Simulation summary

At the DFT (r2SCAN) level, Rb2PtF6 (P-3m1) (+0.75% shear strain between [11-20] and [1-100]) (remark: without LO-TO splitting) shows a highest Γ-point phonon frequency of 586 cm^-1.
According to DFT (r2SCAN), Ga2AlSb3 (I-4m2, #119) has an average volume per atom of 29.0 A^3/atom.
As measured, unstrained YTaO4 (P2/c) has a volume of 12.22 Å³/atom (diffraction). At the MACE-MPA-0+D3(BJ) (machine-learned potential) level, YTaO4 (I-4m2, #119) (under biaxial strain of +2.4% in the (001) plane) shows an average volume per atom of 15.3 A^3/atom.
At the DFT-PBE level, Sc2InGaO6 (R3, #146) shows a lattice constant a of 5.319 Å, a unit-cell edge length c of 14.35 Å, a calculated density of 5.248 g cm⁻³ and a nearest-neighbor distance averaged over all atoms of 2.034 Å.
At the DFT-PBE level, CuPt-ordered GaAlAs2 (R3m, #160) (+1.5% axial strain in the [1-100] direction) shows an average lateral strain of -0.342 %.
According to DFT-PBEsol, InNi3 (I4/mmm, #139) (at the lattice parameters of TaNi3) has a DOS within ~0.2 eV of EF of 1.083 states/eV per atom, a mean carrier speed at the Fermi energy of 2.659 10⁵ m/s, a max. atomic spin moment ms of 0.000 Bohr magnetons, an intraband plasma frequency ωp (isotropic average) of 4.861 eV, an unscreened plasma energy in the basal plane of 4.708 eV and a c-axis Drude plasma frequency of 5.154 eV.
At the DFT-PBE level, ZnSnO3 (C2/m, #12) shows a smallest first-neighbour distance of oxygen of 1.939 Å and a maximum first-shell O–neighbour separation r_max of 2.225 Å.
At the DFT-PBE level, YNiB2C2 (I4/mmm, #139) shows a max. atomic spin moment ms of 0.000 Bohr magnetons.